Simulation summary

crystal  space group  case  functional  result  observed
As₂TeSeS  P1, triclinic  -  HSE06  calculated minimum direct band gap 2.26 eV  -
ordered RbI₀.₇₅Br₀.₂₅  Pm3̄m, cubic  -  HSE06  calculated minimum direct band gap 5.01 eV  -
LiBO2  P-4m2  -  HSE06  calculated minimum direct band gap 8.41 eV; density 2.96 g/cc; energy relative to the most stable decomposition products 167 meV atom⁻¹  LiBO2 (P21/c): optical gap 7.56 eV (vacuum-UV transmission cutoff), density 2.223 g/cm³ (298 K)
AlInK₂Se₄  I4̄, tetragonal  -  HSE06  calculated minimum direct band gap 2.89 eV  -
wurtzite-stannite SnHgAg₂Se₄  -  -  HSE06  calculated minimum direct band gap 0.44 eV  -
KScV3O5  Pm  -  HSE06  calculated minimum direct band gap 2.63 eV; density 4.62 g/cc  -
CuFrF₃  C2/c, monoclinic  -  r²SCAN  calculated minimum direct band gap 1.65 eV  -
CsZrAsS  R3m  -  HSE06  calculated minimum direct band gap 1.68 eV; density 5.02 g/cc; energy relative to the most stable decomposition products 117 meV atom⁻¹  -
ZnSr₉O₁₀  C2/m, monoclinic  spin-restricted  r²SCAN+U  calculated minimum direct band gap 3.10 eV  -
In₂PdI₈  C2/m, monoclinic  -  HSE06  calculated minimum direct band gap 2.02 eV  -
KNiF5  C2/c  -  r²SCAN  calculated minimum direct band gap 0.44 eV  -
KC₂N₃  P6̄2m, hexagonal  spin-restricted  r²SCAN  calculated minimum direct band gap 3.44 eV  -
LiSbO₃  C2/m, monoclinic  -  r²SCAN+U  calculated minimum direct band gap 3.72 eV  -
Li₃SbO₄  P1̄, triclinic  -  HSE06  calculated minimum direct band gap 3.73 eV  -
AgI  P6₃/mmc, hexagonal  -  HSE06  calculated minimum direct band gap 1.98 eV  AgI (wurtzite, P63mc): band gap 2.8 eV (300 K)
Hg3As2O6  P-31m  -  HSE06  calculated minimum direct band gap 2.49 eV  -
hexagonal NiSe  -  -  HSE06  calculated minimum direct band gap 1.77 eV  -
WRb₂S₄  P2₁/m, monoclinic  -  HSE06  calculated minimum direct band gap 3.08 eV  -
BaMn₂O₉P₂  C2, monoclinic  -  r²SCAN+U  calculated minimum direct band gap 1.79 eV  -
PaYBa₂O₆  R3̄, rhombohedral  -  HSE06  calculated minimum direct band gap 5.53 eV  -
RuBaH₈  P4/nnc, tetragonal  -  HSE06  calculated minimum direct band gap 4.60 eV  -
LaCm₃O₆  C2/m, monoclinic  -  HSE06  calculated minimum direct band gap 4.46 eV  -
LiFeNbO4  Imm2  -  r²SCAN+U  calculated minimum direct band gap 0.43 eV  -
K3P  P63cm  -  LAK  calculated minimum direct band gap 0.86 eV  -
AgLiF₄  C2/m, monoclinic  -  HSE06  calculated minimum direct band gap 3.20 eV  -
TlCuF6  R-3  -  r²SCAN  calculated minimum direct band gap 1.94 eV  -
AuBr  Cmme  -  HSE06  calculated minimum direct band gap 2.68 eV  -
RbHfO2F  Pmma  -  HSE06  calculated minimum direct band gap 5.95 eV  -
Ta₂SrF₁₂  P2/m, monoclinic  -  HSE06  calculated minimum direct band gap 8.09 eV  -
ordered BSe₀.₂₅S₀.₇₅  R3m, rhombohedral  -  HSE06  calculated minimum direct band gap 3.84 eV  -
K2Zn3SiAs4  C222  -  HSE06  calculated minimum direct band gap 0.95 eV; density 4.19 g/cc; energy relative to the most stable decomposition products 24 meV atom⁻¹  -
BeRbSb  P6₃/mmc, hexagonal  -  HSE06  calculated minimum direct band gap 1.41 eV; density 4.03 g/cc; energy relative to the most stable decomposition products 46 meV atom⁻¹  -